First-principles data

Ga3Al2As3P2 (Cm), +1.5% shear strain between [001] and [010]
functional: r²SCAN
remark: without LO-TO splitting
top zone-centre optical mode: 432 cm^-1

Pt5Ag3 (R-3m), on the lattice of Pt5Pd3
functional: GGA-PBEsol
electron-phonon resistivity at 300 K: 6 μΩ-cm

BaCaSn (P4/nmm)
functional: HSE
calculated minimum direct band gap: 0.717 eV

TaMoCo6 (P4/mmm)
functional: r2SCAN+rVV10
density of states N(E) averaged over approximately EF ± 0.2 eV: 0.848 states/eV per atom

HfSeH2 (R3m)
functional: GLLB-SC
effective mass of electrons: 0.34 m₀

Ba2MnTeO6 (Fm-3m), +1.5% biaxial strain in the (001) plane
functional: MACE-MPA-0 (machine-learned potential)
remark: not the ground state
average volume per atom: 15 A^3/atom
experiment: unstrained Ba2MnTeO6 (Fm-3m): volume 13.82 Å³/atom (2 K, diffraction)

Al3SnCu2 (Fmm2)
functional: r²SCAN
enthalpy of formation: 0.0 eV per atom

Li2MgCl2Br2 (Cmmm)
functional: PET-MAD-S 1.6 (machine-learned potential)
average volume per atom: 21 A^3/atom

KNaLi2Be4P4 (C2/m)
functional: r²SCAN
enthalpy of formation: -0.6 eV per atom

Na3AgI3Br (Pm-3m)
functional: GGA-PBEsol
average volume per atom: 29 A^3/atom

zinc-blende GaN (F-43m), +2.4% biaxial strain in the (110) plane
functional: r²SCAN
E_strained − E_unstrained: 16.94 meV/atom
mean in-plane stress (negative in compression): 9.658 GPa

Fe2BiSbO8 (Immm), under uniaxial strain of +0.8% in the [100] direction
functional: SevenNet-0 (machine-learned potential)
remark: without LO-TO splitting
top zone-centre optical mode: 646 cm^-1

Al5P4Sb (I-4)
functional: GGA-PBEsol
mean clamped-ion dielectric constant: 9.274
orientationally averaged refractive index in the long-wavelength limit: 3.045

Pb3Sn2S3Se2 (R3m)
functional: MS0
average volume per atom: 27 A^3/atom

AgSn2Te3 (Immm)
functional: HSE
calculated energy gap: 0.0 eV

La6LuScO2 (Fm-3m), ε_biax = +0.5% in the (001) plane
functional: rMS-RPBEl
average volume per atom: 27 A^3/atom

HfNbSe2Te2 (P-3m1), constrained to the HfTiSe2Te2 lattice
functional: HSE06+D3(BJ)
softest optical mode frequency at q = 0 (negative if unstable): 38.53 cm^-1

NiAu4Li (P4/mmm)
functional: SevenNet-l3i5 (machine-learned potential)
arithmetic mean of the Voigt and Reuss shear moduli: 16.10 GPa
isotropic Young's modulus in the Voigt–Reuss–Hill (VRH) scheme: 45.94 GPa
elastic stiffness constant C11: 147.2 GPa
elastic stiffness constant C12: 99.31 GPa
elastic stiffness constant C13: 98.09 GPa
elastic stiffness constant C33: 100.4 GPa

BaPbF6 (R-3m)
functional: HSE
calculated minimum direct band gap: 5.431 eV

Mg3N2 (P63/mmc), -1.5% biaxial strain in the (0001) plane
functional: SG4
remark: without LO-TO splitting
top zone-centre optical mode: 677 cm^-1

TiVPd2Si4 (P4/mmm)
functional: r²SCAN
compression modulus: 166 GPa

Sr3OSe2 (P-3m1)
functional: HSE
calculated energy gap: 3.0 eV

ordered Sn0.5Si0.5O2 (Cmmm), under uniaxial strain of +2% in the [001] direction
functional: GGA-PBEsol
remark: doubtful: two programs disagree under PBEsol
directionally averaged lattice thermal conductivity κL at 300 K: 20.75 W m-1 K-1

tetragonal SiS2 (I-42d)
functional: GLLB-SC
calculated energy gap: 5.4 eV

Ru2Cu2Co (Immm), constrained to the Ru2Rh2Co lattice
functional: HSE
calculated energy gap: 0.0 eV

LaGa6 (P4/mmm)
functional: r2SCAN+SOC
density of states N(E) averaged over approximately EF ± 0.2 eV: 0.187 states/eV per atom

In3Ga3Sb4As2 (P3m1)
functional: r²SCAN
calculated density: 5.516 g/cm3
average distance from each atom to its closest neighbor: 2.659 Å
lattice parameter a: 4.368 Å
cell parameter along the c axis: 21.69 Å
⟨dNN⟩ (Sb site, 4-fold coordination): 2.713 Å

BaMgCu2V2O8 (P-3)
functional: r2SCAN+D3(BJ)-ATM
ε(0): 11

Cd6TeS5 (Cm)
functional: DFT-LDA
calculated energy gap: 0.4 eV

Ga3AlSbAs3 (Amm2)
functional: MACE-MPA-0 (machine-learned potential)
aggregate compressional wave velocity VP: 4.435 km/s
S-wave velocity of the polycrystalline material: 2.415 km/s
Debye temperature derived from elastic moduli: 273.9 K

Ga2Al5P4Sb3 (R3m)
functional: r²SCAN
remark: without LO-TO splitting
top zone-centre optical mode: 449 cm^-1

MgY3N (Pm-3m)
functional: PET-MAD-S 1.6 (machine-learned potential)
remark: without LO-TO splitting
top zone-centre optical mode: 337 cm^-1